Task: estimate the r²SCAN result for InSr2N (Cmcm, No. 63).
Answer: atomic volume 26 Å³/atom

Q: What does r²SCANh give for Ag4TiIr3(SO4)8 (P-1)?
A: The atomic volume is 13 Å³/atom.

Q: What does r²SCAN give for Ta3GaC2 (P63/mmc)?
A: The atomic volume is 13 Å³/atom.

Q: What does r²SCAN give for VCuO2 (R-3m, No. 166)?
A: The atomic volume is 11 Å³/atom.

Task: estimate the r²SCAN result for 1T-HfTe2 (P-3m1, No. 164).
Answer: atomic volume 33 Å³/atom

Q: What does r²SCAN give for Co4MgP12O36 (P1, No. 1)?
A: The atomic volume is 12 Å³/atom.

Task: estimate the HSE06 result for Sn4Cu3CaO12 (Im-3, No. 204).
Answer: atomic volume 11 Å³/atom

Q: What does r²SCAN0 give for YbSr7Ba24O32 (R3m, No. 160)?
A: The atomic volume is 20 Å³/atom.

Q: What does LDA give for InNi6Si (P4/mmm, No. 123)?
A: The atomic volume is 11 Å³/atom.

Q: What does r²SCAN give for NiSc2Si3 (Amm2, No. 38)?
A: The atomic volume is 16 Å³/atom.

Task: estimate the r²SCAN+rVV10 result for TaXe8I7F56 (I4, No. 79).
Answer: atomic volume 17 Å³/atom

Q: What does r²SCAN+rVV10 give for AlV2N (P63/mmc, No. 194)?
A: The atomic volume is 12 Å³/atom.

Measurements on Mg3As2 (Ia-3) find a volume of 23.43 Å³/atom (diffraction).
Task: estimate the r²SCAN+rVV10 result for alpha-Mg3As2.
Answer: atomic volume 23 Å³/atom

Q: What does r²SCAN give for Pd8B (Fm-3m, No. 225) (spin-unpolarized)?
A: The atomic volume is 14 Å³/atom.

Q: What does r²SCAN give for NaSr2Ga7 (C222)?
A: The atomic volume is 22 Å³/atom.

Q: What does r²SCAN give for RuLa4Si5O18 (Pm, No. 6)?
A: The atomic volume is 14 Å³/atom.

Measurements on VOBr (Pmmn) find a volume of 17.92 Å³/atom (diffraction).
Q: What does r²SCAN+U+rVV10 give for VOBr (Pmmn, No. 59)?
A: The atomic volume is 18 Å³/atom.

Q: What does r²SCAN give for AgPd6Nb (Cmmm, No. 65)?
A: The atomic volume is 15 Å³/atom.

Task: estimate the r²SCAN result for ZrB (Cmcm, No. 63).
Answer: atomic volume 14 Å³/atom

Task: estimate the r²SCAN+D4 result for AlBi2S4Br (Pm, No. 6).
Answer: atomic volume 29 Å³/atom

Task: estimate the r²SCAN+rVV10 result for RhNbO4 (I41md).
Answer: atomic volume 11 Å³/atom

Task: estimate the r²SCAN+rVV10 result for Ti5B6 (Cmmm, No. 65) (spin-unpolarized).
Answer: atomic volume 10 Å³/atom

Task: estimate the r²SCAN result for MgS2O7 (P-1, No. 2).
Answer: atomic volume 13 Å³/atom

Q: What does r²SCAN give for HfNi4P2 (P42/mnm) (no spin)?
A: The atomic volume is 12 Å³/atom.

Task: estimate the r²SCAN+rVV10 result for TiPb3O6 (Cmc21, No. 36).
Answer: atomic volume 15 Å³/atom

As measured, CoO (Fm-3m) has a volume of 9.65 Å³/atom (diffraction).
Task: estimate the r²SCAN+U result for wurtzite CoO (P63mc, No. 186).
Answer: atomic volume 12 Å³/atom

Q: What does r²SCAN give for MoGeAs (C2/m, No. 12)?
A: The atomic volume is 17 Å³/atom.

Task: estimate the r²SCAN result for VFeB (P-62m).
Answer: atomic volume 9 Å³/atom

Task: estimate the rev-vdW-DF2 result for InBiSe3 (Cmc21, No. 36).
Answer: atomic volume 28 Å³/atom

Task: estimate the r²SCAN result for In2Ag2SiS6 (Cc, No. 9).
Answer: atomic volume 23 Å³/atom

Task: estimate the r²SCAN result for Ga2ZnGeN4 (I-42m, No. 121).
Answer: atomic volume 11 Å³/atom

Q: What does r²SCAN+rVV10 give for ordered Cd0.2Zn0.8Te (P3m1, No. 156)?
A: The atomic volume is 29 Å³/atom.